Computed values

BaAuZn2Sn (I4mm) by PET-MAD-S 1.6 (machine-learned potential) => formation energy -0.50 eV/atom
Sn2HfS3Se3 (P3m1, No. 156) by rVV10 => formation energy -0.75 eV/atom
ZrNiCuAl (P-3m1, No. 164) by hybrid DFT (HSE06) (remark: doubtful: it includes the strain energy of another functional's geometry) => formation energy -0.52 eV/atom
VRuRhZn (F-43m) by DFT (r2SCAN) => formation energy -0.45 eV/atom
Ta2V2CN (P-3m1, No. 164) by PET-MAD-S 1.6 (machine-learned potential) => formation energy -0.81 eV/atom
Pb5C2Ge3 (Cm, No. 8) by SOGGA => formation energy 0.87 eV/atom
TiPt3S6Te2 (P3m1, No. 156) by HSE06+D3(BJ) => formation energy -0.27 eV/atom
Ba2SeS2 (Cmc21) by WC => formation energy -1.64 eV/atom
Sr4P2ClBr (P2/m, No. 10) by r2SCAN+D3(BJ)-ATM => formation energy -1.95 eV/atom
CuGa2Te4 (P-42m, No. 111) by PET-OMat-S (machine-learned potential) => formation energy -0.25 eV/atom
Ga6N3PAs2 (P31m, No. 157) by SG4 => formation energy -0.10 eV/atom
BeZnCd2SeTe3 (Amm2, No. 38) by DFT (r2SCAN) => formation energy -0.56 eV/atom
BaLuCuSe3 (Cmcm, No. 63) by r2SCAN+D3(BJ) => formation energy -1.81 eV/atom
BaCo2B2 (I4/mmm, No. 139) by hybrid DFT (HSE06) (remark: doubtful: it includes the strain energy of another functional's geometry) => formation energy -0.03 eV/atom
Rb2LaScS4 (P-3m1, No. 164) by SCAN+rVV10 => formation energy -2.10 eV/atom
Nb4CN3 (Cmm2, No. 35) by hybrid DFT (HSE06) (remark: doubtful: it includes the strain energy of another functional's geometry) => formation energy -1.04 eV/atom
In2Al5Sb4As3 (R3m, No. 160) by r2SCAN+SOC => formation energy -0.35 eV/atom
SrRu2GeAs (I4mm, No. 107) by DFT (PBEsol) => formation energy -0.60 eV/atom
Mn2Pd3Cu (P4/mmm, No. 123) by WC (remark: doubtful: it includes the strain energy of another functional's geometry) => formation energy -0.22 eV/atom
CuHg2AlSe4 (I-42m, No. 121) by DFT-LDA (remark: doubtful: it includes the strain energy of another functional's geometry) => formation energy -0.40 eV/atom
IrWO4 (I4_1md, No. 109) by DFT (r2SCAN) => formation energy -1.52 eV/atom
Re2GaC (R3m) by DFT (r2SCAN) => formation energy 0.32 eV/atom
AuSnSb (F-43m, No. 216) by DFT-LDA => formation energy -0.08 eV/atom
ZrNb3Al2C2 (P3m1, No. 156) by DFT (r2SCAN) => formation energy -0.66 eV/atom
Ta2VMo (Fm-3m) by RPA@r2SCAN => formation energy -0.08 eV/atom
Cu2FeI4 (I-42m) by BEEF-vdW => formation energy -0.35 eV/atom
ZnHfN2 (I4_1/amd, No. 141) by AM05 (remark: doubtful: it includes the strain energy of another functional's geometry) => formation energy -1.16 eV/atom
SrNi3Si2 (P6/mmm, No. 191) by vdW-DF2 => formation energy -0.37 eV/atom
CsSr2O6I (R3, No. 146) by DFT (r2SCAN) => formation energy -1.85 eV/atom
BaSrS2O8 (P-3m1, No. 164) by DFT-LDA (remark: doubtful: it includes the strain energy of another functional's geometry) => formation energy -2.53 eV/atom
GaBP2 (P3m1, No. 156) by DFT (PBEsol) => formation energy -0.15 eV/atom
K2WO4 (I-42m, No. 121) by hybrid DFT (HSE06) => formation energy -2.17 eV/atom [measured: K2WO4 (C2/m): formation enthalpy = -1582 kJ/mol (298.15 K, assessed thermochemical value)]